Computed values

crystal	space group	case	method	remark	result	experimental value
ReSTe	P63mc, hexagonal	-	DFT-r2SCAN	-	density of states within about 0.2 eV of the Fermi energy 0.742 states/eV per atom	-
PbGeSi4N8	I-4	-	PET-OMat-S (machine-learned potential)	-	Voigt–Reuss–Hill shear modulus 110.0 GPa; Hill-averaged Young's modulus 279.6 GPa; elastic stiffness constant C11 315.3 GPa; elastic stiffness constant C12 136.9 GPa; elastic stiffness constant C13 159.9 GPa; elastic stiffness constant C33 284.7 GPa	-
cubic perovskite CsCaCl3	Pm-3m, cubic	-	SCAN	-	average volume per atom 31 Å³ per atom	-
FeO	C2/m, monoclinic	-	DFT-PBE	-	average volume per atom 10 Å³ per atom	FeO (R-3m): volume = 10.05 Å³/atom (10 K, diffraction)
MgMn4O8	F-43m, cubic	-	revPBE	-	computed bandgap 0.0 eV	-
ScTaCl8	P2, monoclinic	-	DFT-PBEsol	doubtful	harmonic average of the effective mass of holes over crystal directions 2.116 mₑ	-
Ag2SrSnS4	C2/m	-	DFT-PBEsol	-	average volume per atom 21 Å³ per atom	-
ReSSe	P-3m1, trigonal	biaxially strained by +3% in the (0001) plane	r2SCAN+D3(BJ)	-	lattice parameter a 3.312 angstrom; unit-cell parameter c 12.20 angstrom; D_calc 8.517 g/cm3; mean distance to the closest neighbouring atom 2.426 angstrom; shortest S nearest-neighbour distance 2.374 angstrom; longest S–neighbour distance in the first coordination sphere 2.374 angstrom	-
cubic perovskite PbSnO3	Pm-3m, cubic	under 5 GPa	rVV10	-	Voigt–Reuss–Hill shear modulus 88.87 GPa; Hill-averaged Young's modulus 227.8 GPa; elastic stiffness constant C11 310.6 GPa; elastic stiffness constant C12 105.1 GPa; elastic stiffness constant C44 80.65 GPa	-
ordered Sc0.5Ga0.5N	P3m1, trigonal	biaxially strained by +3% in the (11-20) plane	DFT-PBEsol	-	(11-20) out-of-plane strain -2.349 %	-
Mo6SbSe8	R-3, rhombohedral	-	DFT-PBE	-	formation enthalpy -0.4 eV/atom	-
TaZrSe4	P-3m1	-	PBE+D3(BJ)	-	density of states within about 0.4 eV of the Fermi energy 0.518 states/eV per atom	-
hexagonal Li3P	P63/mmc	-	DFT-r2SCAN	-	average volume per atom 15 Å³ per atom	volume = 14.63 Å³/atom (167 K, diffraction)
Pb2HfSnO6	Pmm2, orthorhombic	-	SevenNet-l3i5 (machine-learned potential)	-	softest optical mode frequency at q = 0 (negative if unstable) -55.15 1/cm	-
TiMoN	Imma	-1% uniaxial strain along [010]	DFT-PBEsol	-	longest N–neighbour distance in the first coordination sphere 2.106 angstrom; mean transverse normal strain 0.392 %	-
2H-SiC	P63mc	-1.5% uniaxial strain along [0001]	rSCAN	-	electron effective mass 0.35 mₑ	unstrained SiC (phase not stated): electron mass = 0.6 m_e
BiSbSeTe2	-	two-dimensional structure	revPBE	-	harmonic average of the effective mass of holes over crystal directions 0.324 mₑ	-
Cu2PbGeS4	I-4	-	WC	-	harmonic average of the effective mass of holes over crystal directions 0.793 mₑ	-
NbP	I41md, tetragonal	biaxially strained by -2.4% in the (100) plane	DFT-HSE06	doubtful: the step to a band edge, which was taken from another method's bands, may not hold here	computed bandgap 0.0 eV	unstrained NbP (non-centrosymmetric tetragonal, I41md): band gap = 0 eV (metallic, no gap)
Ti3Sn	Pm-3m, cubic	uniaxial strain ε = -1.5% along [001]	DFT-PBE	-	average volume per atom 18 Å³ per atom	-
Nb5N6	P63/mcm, hexagonal	-	DFT-PBE	doubtful	density of states within about 0.4 eV of the Fermi energy 0.294 states/eV per atom	-
Mg4AuBi2Sb3	Pm	+1.2% uniaxial strain along [100]	DFT-PBE	-	longest Au–neighbour distance in the first coordination sphere 2.762 angstrom; mean transverse normal strain -0.332 %	-
cubic SrZrO3	Pm-3m, cubic	-	DFT-HSE06	-	computed bandgap 4.8 eV	-
ordered TiVSi1.5Ge0.5	Pm, monoclinic	-	r2SCAN+rVV10	doubtful: it includes the strain energy of another functional's geometry	formation enthalpy -0.5 eV/atom	-
BNO4	I-4, tetragonal	-	DFT-PBEsol	-	average volume per atom 8 Å³ per atom	-
YSc2In2N5	R-3m, rhombohedral	biaxially strained by +1% in the (11-20) plane	MACE-MPA-0 (machine-learned potential)	-	strain energy 2.446 meV per atom; average in-plane stress (σxx + σyy)/2 (tensile > 0) 3.030 GPa	-
Al2AsSb	P3m1	-	DFT-r2SCAN	-	formation enthalpy -0.4 eV/atom	-
spinel CdIn2O4	-	-	DFT-PBE	-	computed bandgap 0.9 eV	-
In2CrO6	P-31m	-	MACE-MPA-0+D3(BJ) (machine-learned potential)	without LO-TO splitting	highest phonon wavenumber at q = 0 (without LO–TO splitting) 578 1/cm	-
PbZrO3	Pm-3m, cubic	same cell size and shape as PbTiO3	MACE-MPA-0 (machine-learned potential)	without LO-TO splitting	highest phonon wavenumber at q = 0 (without LO–TO splitting) 788 1/cm	-
LiFeNbO4	Imma, orthorhombic	spin-restricted	DFT-PBE	doubtful	ΔE relative to the FM-initialized calculation 363.9 meV per Fe atom	-
Ag3CuIn8	C222	-4.5% biaxial strain in the (001) plane, other dimensions held	DFT-r2SCAN	-	average in-plane stress (σxx + σyy)/2 (tensile > 0) -9.952 GPa	-